At the HSE06 level, RbCaH₃ [#221] shows a volume of 18.6 Å³ per atom. Experimentally, it has a volume of 18.80 Å³/atom (diffraction).

According to SOGGA, Li₆PO₅Cl [#216] has a volume of 10.6 Å³ per atom.

At the vdW-DF level, chalcopyrite CuBS₂ (-0.5% strain applied along the [110] axis) shows a volume of 15.3 Å³ per atom.

At the HSE06 level, SnGeO₄ [#109] shows a volume of 10.7 Å³ per atom.